Calculated properties

Ba₃Sc₂Cu₂O₅Te₂ [I4/mmm, tetragonal] by BEEF-vdW => electron effective mass 0.36 m_0
BaZnOSe [Cmcm, orthorhombic] by DFT-r2SCAN => ΔHf -2.01 eV atom⁻¹
CeFeGe₃ [I4mm, tetragonal], +1% uniaxial strain along [001] by DFT-PBEsol => average volume per atom 17.6 Å³ per atom
Ti2Pt [I4/mmm] by DFT-PBEsol => ΔHf -0.72 eV atom⁻¹
TaNbSiC₃ [P3m1, trigonal], on the lattice of TaCrSiC3 by DFT-HSE06 => minimum optical phonon frequency ω_min at the Γ point (imaginary modes negative) 65.75 cm-1
BeOsGe [I4mm, tetragonal], on the lattice of BeOsSi by DFT-PBEsol (remark: without LO-TO splitting) => highest-frequency Γ mode without LO–TO splitting 544 cm-1
L12 Au₃Cu, +1.2% shear strain between [110] and [001] by HISS => computed VBM–CBM gap 0.00 eV [measured: unstrained Au3Cu (ordered L1_2, Pm-3m): band gap = 0 eV (metallic, no gap)]
SnBeSeTe [P6₃mc, hexagonal] by r2SCAN+rVV10 => hole effective mass (harmonic mean over directions) 0.364 m_0
Sr₂MnSnO₆ [I4/m, tetragonal], on the lattice of Sr2TiSnO6 by DFT-HSE06 => minimum optical phonon frequency ω_min at the Γ point (imaginary modes negative) -30.71 cm-1
InGa3P2As2 [Amm2] by DFT-PBEsol => average volume per atom 22.7 Å³ per atom
Y2CoPtB [P4/mmm], +3% biaxial strain in the (110) plane, other dimensions held by DFT-HSE06 => minimum optical phonon frequency ω_min at the Γ point (imaginary modes negative) -61.51 cm-1
Hf3NbN4 [I4/mmm] by PET-OMAD-S (machine-learned potential) => average volume per atom 11.2 Å³ per atom
GeHfN₂O [Cm, monoclinic] by DFT-r2SCAN => average volume per atom 17.5 Å³ per atom
Sr₂PtZnN [P4/mmm, tetragonal] by DFT-HSE06 => minimum optical phonon frequency ω_min at the Γ point (imaginary modes negative) 50.65 cm-1
ordered Al₀.₆Ga₀.₄Sb₀.₄As₀.₆ [Cm, monoclinic], -1% biaxial strain in the (001) plane by DFT-r2SCAN => E(ε) − E(0) 2.002 meV/atom, average in-plane normal stress (+ tensile, − compressive) -1.287 GPa
TiRh₂Ge₂ [I4/mmm, tetragonal] by DFT-PBEsol => bulk modulus B 172 GPa
MgZr₃Ti₂ [P4/mmm, tetragonal] by DFT-HSE06 => ΔHf 0.04 eV atom⁻¹
Ta₄CP [C2/m, monoclinic] by DFT-PBEsol => bulk modulus B 222 GPa
PbO2 [I41/amd], -3% biaxial strain in the (100) plane by MVS => computed minimum direct energy gap 1.331 eV
tetragonal Heusler Rh₂CoSb by TASK => DOS within ~0.2 eV of EF 0.383 states/eV per atom, mean Fermi speed 5.370 10⁵ m/s, degree of spin polarisation around EF -22.52 %, maximum local spin moment 2.043 Bohr magnetons [measured: ordered moment = 2.24 μB (tetragonal D022 Heusler, single crystal, for Co, 10 K, single-crystal neutron diffraction)]
SrCoCu₂O₄ [P4/mmm, tetragonal] by DFT-HSE06 (remark: doubtful: the cells may be in different spin or electronic states, so their differences needn't come from the stated change) => net magnetization 0.27 Bohr magnetons per atom
Ru2AgCu3 [Amm2], at 6 GPa by BEEF-vdW => DOS within ~0.2 eV of EF 1.210 states/eV per atom
Heusler Fe₂GaV, -1.5% biaxial strain in the (001) plane by DFT-r2SCAN => crystal density 8.657 g/cm^3, mean nearest-neighbor separation 2.437 Å, shortest center-to-vertex distance in the Ga coordination polyhedron 2.437 Å, distance from gallium to the furthest atom in its first coordination sphere 2.437 Å, perpendicular strain ε⊥ along the (001) normal 1.182 %
Sr₂ZnO₂Cl₂ [I4/mmm, tetragonal] by BLYP => computed minimum direct energy gap 3.179 eV